Q: What does r2SCAN meta-GGA give for Al₂AgCuCo₄ (Cmmm, No. 65)?
A: The average volume per atom is 13 Å3/atom.

Q: What does optB86b-vdW give for Ni₅Nb (Cmmm, No. 65)?
A: The average volume per atom is 12 Å3/atom.

Task: estimate the GFN1-xTB (tight binding) result for 4H-Ge (P6₃/mmc, No. 194) (-2.4% uniaxial strain parallel to [11-20]).
Answer: average volume per atom 24 Å3/atom
In experiments on unstrained Ge (Fd-3m), the volume is 22.64 Å³/atom (298 K, diffraction).

Q: What does WC give for RhRbCs₂Cl₆ (Fm-3m, No. 225)?
A: The average volume per atom is 30 Å3/atom.

Task: estimate the DFT (PBEsol) result for NbScO₄ (C2/m, No. 12).
Answer: average volume per atom 14 Å3/atom

Task: estimate the HSE06 hybrid DFT result for LaAgO₂ (P6₃/mmc, No. 194).
Answer: average volume per atom 16 Å3/atom

Task: estimate the DFT-LDA result for NaNO₃ (R32, No. 155).
Answer: average volume per atom 12 Å3/atom
In the lab, NaNO3 (R-3c) shows a volume of 12.50 Å³/atom (diffraction).

Task: estimate the optB86b-vdW result for AcRbTe₂ (P6₃/mmc, No. 194).
Answer: average volume per atom 43 Å3/atom

Q: What does DFT (PBEsol) give for NiCo₂FeB₂ (Fmm2, No. 42)?
A: The average volume per atom is 9 Å3/atom.

Task: estimate the DFT (PBEsol) result for FeB-type TiSi (Pnma) (+1% biaxial strain in the (001) plane).
Answer: average volume per atom 15 Å3/atom

Task: estimate the HSE06 hybrid DFT result for SnRu₃Sc₂ (C2/m, No. 12).
Answer: average volume per atom 16 Å3/atom

Q: What does DFT (PBEsol) give for GaAlN2 (R-3m) (at 3 GPa)?
A: The average volume per atom is 9 Å3/atom.

Q: What does r2SCAN meta-GGA give for Sr₅BaS₂Se₄ (C2/m, No. 12)?
A: The average volume per atom is 31 Å3/atom.

Task: estimate the DFT (PBEsol) result for SnInPd (P6₃mc, No. 186).
Answer: average volume per atom 22 Å3/atom

Task: estimate the HISS result for TaHfGe (P4/nmm, No. 129).
Answer: average volume per atom 18 Å3/atom

Task: estimate the DFT-LDA result for CaSnS2 (P4/nmm) (started as P21/m).
Answer: average volume per atom 23 Å3/atom

Q: What does vdW-DF3-opt2 give for CuSe (C2/m, No. 12)?
A: The average volume per atom is 18 Å3/atom.
In experiments on CuSe (P63/mmc), the volume is 19.31 Å³/atom (diffraction).

Q: What does OFR2 give for Zn₂NiCo (P4/mmm, No. 123)?
A: The average volume per atom is 11 Å3/atom.

Task: estimate the DFT (PBEsol) result for Gd3ScO (Pm-3m) (remark: not the ground state).
Answer: average volume per atom 22 Å3/atom

Task: estimate the r2SCAN meta-GGA result for NbNiSn (F-43m).
Answer: average volume per atom 18 Å3/atom

Q: What does r2SCAN+D4 give for Mg₂BaAs₂O₈ (R-3, No. 148) (pressure: 6 GPa)?
A: The average volume per atom is 12 Å3/atom.

Task: estimate the PET-OMat-S (machine-learned potential) result for BeCN₂ (I-4m2, No. 119) (+4.5% biaxial strain parallel to (001)).
Answer: average volume per atom 10 Å3/atom

Task: estimate the SevenNet-l3i5 (machine-learned potential) result for CuBa₂O₂F (R-3m, No. 166) (+2% biaxial strain parallel to (0001)).
Answer: average volume per atom 23 Å3/atom

Q: What does DFT (PBEsol) give for YCuTe₂ (R3m, No. 160)?
A: The average volume per atom is 31 Å3/atom.

Task: estimate the DFT (PBEsol) result for columbite-type SnO₂.
Answer: average volume per atom 12 Å3/atom
When SnO2 (P42/mnm) is measured, the volume is 11.92 Å³/atom (diffraction).

Task: estimate the PET-MAD-S 1.6+D3(BJ) (machine-learned potential) result for Ba₄SSe₃ (Pmmm, No. 47).
Answer: average volume per atom 35 Å3/atom

Q: What does r2SCAN+D3(BJ) give for N2IBrCl2 (P-1)?
A: The average volume per atom is 30 Å3/atom.

Q: What does r2SCAN meta-GGA give for ZnIrCa₂C (P4/mmm, No. 123)?
A: The average volume per atom is 20 Å3/atom.

Task: estimate the MACE-MPA-0 (machine-learned potential) result for D022 Al₃Ta.
Answer: average volume per atom 15 Å3/atom
In experiments on it, the volume is 15.75 Å³/atom (293 K, diffraction).

Task: estimate the r2SCAN meta-GGA result for Mg3Nd (Fm-3m).
Answer: average volume per atom 26 Å3/atom
Experiment gives it a volume of 25.23 Å³/atom (diffraction).

Q: What does r2SCAN+SOC give for ZnCuIrSr (R3m, No. 160)?
A: The average volume per atom is 21 Å3/atom.

Q: What does OFR2 give for CuRu₅ (P-6m2, No. 187)?
A: The average volume per atom is 13 Å3/atom.